Q: What does DFT-PBEsol give for orthorhombic FeSe₂?
A: The volume is 15.9 Å³ per atom.
When it is measured, the volume is 16.58 Å³/atom (diffraction).

Q: What does PET-MAD-S 1.6 (machine-learned potential) give for tetragonal LaYV₂O₈ (#119)?
A: The volume is 14.3 Å³ per atom.

Q: What does DFT-PBEsol give for tetragonal Ti₂Nb₂VN₅ (#107) (+1% biaxial strain in the (100) plane)?
A: The volume is 9.8 Å³ per atom.

Task: estimate the DFT-PBEsol result for cubic Ti₄Co₇Ge₆ (#229).
Answer: volume 12.7 Å³ per atom

Q: What does DFT-r2SCAN give for zinc blende SnGe?
A: The volume is 28.8 Å³ per atom.

Q: What does PET-MAD-S 1.6+D3(BJ) (machine-learned potential) give for orthorhombic HgZn₃Se₂Te₂ (#25)?
A: The volume is 26.7 Å³ per atom.

Task: estimate the DFT-PBEsol result for MgHgZnTe3 (P3m1).
Answer: volume 25.4 Å³ per atom

Task: estimate the PET-OMat-S (machine-learned potential) result for KO4Cl (F-43m).
Answer: volume 18.6 Å³ per atom
In experiments on it, the volume is 17.37 Å³/atom (diffraction).

Q: What does DFT-PBE give for cubic PbCaZrNbO₆ (#216)?
A: The volume is 13.9 Å³ per atom.

Q: What does DFT-r2SCAN give for tetragonal MgZnO₂ (#115)?
A: The volume is 11.8 Å³ per atom.

Q: What does PET-OMAD-S (machine-learned potential) give for orthorhombic SiO₂ (#46)?
A: The volume is 18.2 Å³ per atom.
In the lab, SiO2 (P3121) shows a volume of 12.62 Å³/atom (diffraction).

Q: What does PET-OMat-S (machine-learned potential) give for monoclinic H₄MnO₂Cl₂ (#12) (remark: doubtful: it relaxed to a cell whose proportions differ from the given one's by over 8%)?
A: The volume is 14.8 Å³ per atom.
In the lab, it shows a volume of 13.22 Å³/atom (diffraction).